Simulation summary

Crystal  Symmetry  Case  Method  Remark  Result  expt.
Ca2Pd6Ga  C2/m  -  HSE06  -  volume 18.2 Å3/atom  -
BiSb3Se4Te2  Cm, #8  two-dimensional structure, 2L  HSE06@PBE  -  theoretical lowest direct bandgap 1.079 eV  -
Sc2HfZn6(10-10)  P6/mmm, #191  12.9 Å thick  HISS  -  theoretical E_g 0.00 eV  -
Na3Ba3PBi2  P-62m, #189  -  PBEsol  -  Debye temperature from elastic constants 193.9 K  -
Ni7RhPd2  C2, #5  -  MACE-MPA-0 (machine-learned potential)  -  formation energy per atom 0.04 eV per atom  -
Ba3NiSb2O9  P-3m1, #164  neutral vacancy on the Sb sublattice (V_Sb), 30-atom host supercell, chemical potentials taken from the elemental phases  r²SCAN+rVV10  doubtful: it includes the strain energy of another functional's geometry  defect formation energy 9.27 eV  -
ordered Ba0.5Sr0.5Ca2PSb  I4mm, #107  -  AM05  -  K_0 27 GPa  -
FrTl2F7  Cmmm, #65  neutral H interstitial defect (H_i), calculated in a cell of 30 atoms  LDA  -  net spin magnetic moment per cell 1 μB  -
magnesium orthosilicate  P-3m1, #164  substitutional Ag impurity at the Si site (Ag_Si), 1 out of 4  PBEsol  -  theoretical largest energy gap near the Fermi level 2.712 eV; theoretical electronic gap between occupied and empty levels 0.437 eV  undoped Mg2SiO4 (forsterite, Pnma): band gap = 8.8 eV (298 K, approximate value)
epsilon1-copper germanide(001)  Pmmn, #59  13.5 Å thick  r²SCAN  -  DOS within ~0.2 eV of E_F 0.284 states/eV per atom  -
KCu2TaSe4  Pm, #6  neutral vacancy on the K sublattice (V_K), 32-atom host supercell, chemical potentials taken from the elemental phases  HSE06  doubtful: it includes the strain energy of another functional's geometry  defect formation energy 3.43 eV  -
MnAl5  P6322, #182  -  PET-OMat-S (machine-learned potential)  -  elastic stiffness c44 65.05 GPa; isotropic Poisson ratio (VRH) 0.232; aggregate compressional wave velocity V_P 7.107 km/s; transverse wave speed c_T in a polycrystalline solid 4.198 km/s; Debye temperature from elastic constants 569.0 K  -
Ta2CrS5Se  Cm, #8  two-dimensional structure, 2L  LDA  doubtful  work function φ 6.15 eV  -
HfNi11P  C2/m, #12  neutral vacancy on the Ni sublattice (V_Ni) (next to 2 Hf, 9 Ni and 1 P), calculated in a cell of 26 atoms  r²SCAN  -  average outward displacement of the defect's nearest neighbors -0.038 Å; maximum displacement of a host atom from its unrelaxed position 0.181 Å  -
Sc2SnO2  I4/mmm, #139  -  r²SCAN  -  K_0 80 GPa  -
V2MoMn  Fm-3m, #225  -  PBEsol+SOC  -  DOS within ~0.2 eV of E_F 0.604 states/eV per atom  -
Sr2PbGe2  Cmmm  -  r²SCAN  -  unit-cell edge length a 4.040 Å; cell length b 15.39 Å; c 4.668 Å  a = 4.024, b = 15.423, c = 4.633 Å (single crystal, single-crystal XRD, on the paper's own axes)
W3MoSi8  P4/mmm  neutral W vacancy (site 1 of 2), 48-atom cell  HSE06  -  DOS within ~0.4 eV of E_F 0.098 states/eV per atom  -
Mg3Y3PtCuZn  P3, #143  neutral vacancy on the Y sublattice (V_Y), 27-atom host supercell, chemical potentials taken from the elemental phases  PBEsol  -  defect formation energy 2.79 eV  -
Ga5AlP4As2  Pm, #6  substitutional Si impurity at the P site (Si_P) (site 1 of 4), 1 out of 8  r²SCAN  -  substitutional energy 1.95 eV  -
ordered CuMnGaSe2.5S0.5  P1, #1  -  PBEsol  not the ground state  volume 21.7 Å3/atom  -
Ge2As2Te5  P-3m1, #164  substitutional Sn impurity at the Ge site (Sn_Ge), 25% Sn substitution  HSE06  -  theoretical largest energy gap near the Fermi level 0.322 eV; theoretical electronic gap between occupied and empty levels 0.322 eV  -
La2IrPd(010)  Amm2, #38  5.9 Å thick  r²SCAN  -  work function φ 3.14 eV  -
Mg3Hf2ZrN6  C2/m, #12  -  PBEsol  -  volume 11.1 Å3/atom  -
PbSnS2  R3m, #160  substitutional Ga impurity at the Sn site (Ga_Sn), 1 out of 7  rVV10  -  substitutional energy 0.57 eV  -
VMoCu10  C2/m, #12  -  PBEsol  -  volume 12.1 Å3/atom  -
MgPd4As2  P1, #1  neutral interstitial Pd (Pd_i), calculated in a cell of 28 atoms  PBEsol  -  maximum displacement of a host atom from its unrelaxed position 1.110 Å  -
Y2S2Se  Immm  As substituting for S, 1 in 14  r²SCAN+D3(BJ)-ATM  doubtful: it includes the strain energy of another functional's geometry  substitutional energy 3.49 eV  -
Ir27AuRh4  Cmmm, #65  -  r²SCAN  -  unit-cell edge length a 10.87 Å; cell length b 10.88 Å; c 7.696 Å  -
Mn2Fe3Pd(010)  C2/m, #12  3.5 Å thick  MACE-MPA-0 (machine-learned potential)  -  surface energy σ 1.90 J m⁻²  -
Ti2W2AlC3  P-6m2, #187  substitutional N impurity at the C site (N_C) (next to 6 Ti), 16.7% N substitution  r²SCAN+SOC  -  DOS within ~0.4 eV of E_F 0.501 states/eV per atom  -
Zr8Bi  I4/mmm  (001) surface, 8.4 Å film  PBEsol  -  DOS within ~0.2 eV of E_F 1.572 states/eV per atom  -